the Fe-Co compound Fe5Co2 (Fmmm) (+2.4% biaxial strain in the (001) plane, other dimensions held) was studied in PBEsol, where its net spin moment equals 2.30 Bohr magnetons per atom.
Within PBE+U, calcium titanium tantalum oxide (Ca2TiTaO6) (P4/mmm) is found to have an atomic volume of 12.6 Å³ per atom.
Pt3PdGeSi3 (Pm) (+3% biaxial strain in the (100) plane, other dimensions held) was studied in revTPSS, where its DOS within ~0.2 eV of EF equals 0.290 states/eV per atom.
the Rh-Cu compound RhCu (Pmma) (+2.4% uniaxial strain along [010]) was studied in MACE-MPA-0 (machine-learned potential), where its atomic volume equals 13.3 Å³ per atom.
scandium indium gallium nitride (Sc3In2GaN6) (R3) was studied in HSE06, where its calculated bandgap equals 2.60 eV.
Within GFN1-xTB (tight binding), iridium cobalt nickel silicide (IrCoNi2Si4) (Pm) (+2.4% biaxial strain in the (001) plane) (remark: doubtful: it relaxed to a cell whose proportions differ from the given one's by over 8%) is found to have an atomic volume of 14.1 Å³ per atom.
ordered Ge0.5Si2.5N4 (I-4) was studied in revPBE (remark: doubtful: it includes the strain energy of another functional's geometry), where its formation energy per atom equals -0.57 eV/atom.
Within PBE, ordered Ga0.75Al0.25N (C2/m) is found to have a density of 6.434 g/cc, a mean NN distance of 2.090 Å, an a-axis length of 9.908 Å, a length of lattice vector b of 2.986 Å, a unit cell dimension c of 5.177 Å and a ∠(a, c) of the conventional cell of 99.99 degrees.
molybdenum mononitride (P6_3/mmc) (+1% biaxial strain in the (0001) plane) was studied in revPBE, where its N(EF) equals 0.407 states/eV per atom, its ΔE vs. the undeformed cell equals 4.442 meV per atom and its average in-plane stress (σxx + σyy)/2 (tensile > 0) equals 6.649 GPa.
Within vdW-DF, ordered Hf0.6Zr0.4S2 (P-3m1) is found to have a calculated bandgap of 0.76 eV.
rock-salt yttrium antimonide (Fm-3m) (at 2 GPa) was studied in LAK, where its DOS within ~0.2 eV of EF equals 0.112 states/eV per atom.
Within PBE, ScIn2N3 (Cmc21) (-1% uniaxial strain along [001]) is found to have a calculated direct band gap of 1.651 eV.
Within PBE+D3(BJ), scandium bismuth telluride (Sc2Bi2Te3) (R-3m) is found to have an a-axis length of 3.877 Å, a unit cell dimension c of 47.31 Å, a density of 7.205 g/cc and a mean NN distance of 2.974 Å.
In3B5N8 (P3m1) was studied in PET-OMat-S (machine-learned potential) (remark: doubtful: it includes the strain energy of another functional's geometry), where its formation energy per atom equals 0.16 eV/atom.
VPtS2Se2 (P-3m1) was studied in LDA, where its DOS within ~0.2 eV of EF equals 0.484 states/eV per atom, its spin polarisation of the electronic states near the Fermi level equals 73.72 % and its maximum site-projected spin moment equals 1.230 Bohr magnetons.
Sc3Ga3AlN7 (Cm) was studied in r²SCAN, where its atomic volume equals 10.2 Å³ per atom.
Within PBE, the Mn-Fe-Pd compound MnFePd6 (P4/mmm) (on the lattice of MnFeNi6) is found to have a net spin moment of 1.02 Bohr magnetons per atom.
lead aluminum tantalum oxide (Pb2AlTaO6) (Fm-3m) (on the lattice of Ba2AlTaO6) was studied in PBEsol, where its mean NN distance equals 2.143 Å and its ⟨dNN⟩ (Pb site, 12-fold coordination) equals 2.817 Å.
cubic silver(I) oxide (Pn-3m) was studied in LDA, where its atomic volume equals 16.6 Å³ per atom. As measured, Ag2O (Pn-3m) has a volume of 17.50 Å³/atom (diffraction).
Within PBE, W2PtNi (C2/m) is found to have a density of 17.44 g/cc, a mean NN distance of 2.686 Å, an a-axis length of 9.220 Å, a length of lattice vector b of 2.847 Å, a unit cell dimension c of 4.595 Å and a ∠(a, c) of the conventional cell of 101.0 degrees.
Within SevenNet-l3i5+D3(BJ) (machine-learned potential), ordered SrBr0.5I1.5 (P3m1) is found to have an elastic constant C44 of 4.82 GPa and a VRH Poisson's ratio of 0.308.
Within PBE, the In-Ga-Bi compound InGa2Bi3 (I-4m2) (+2% biaxial strain in the (001) plane) is found to have a DOS within ~0.2 eV of EF of 0.148 states/eV per atom, a ΔE vs. the undeformed cell of 3.872 meV per atom and an average in-plane stress (σxx + σyy)/2 (tensile > 0) of 0.844 GPa.
Within PBEsol, tantalum niobium vanadium nitride (Ta2Nb2VN5) (C2/m) (at 6 GPa) is found to have a d_max from Ta to its first coordination shell of 2.173 Å and a volumetric change of -1.711 %.
ordered Zr0.25Hf0.75Si2 (C222) was studied in SevenNet-l3i5 (machine-learned potential), where its atomic volume equals 16.2 Å³ per atom.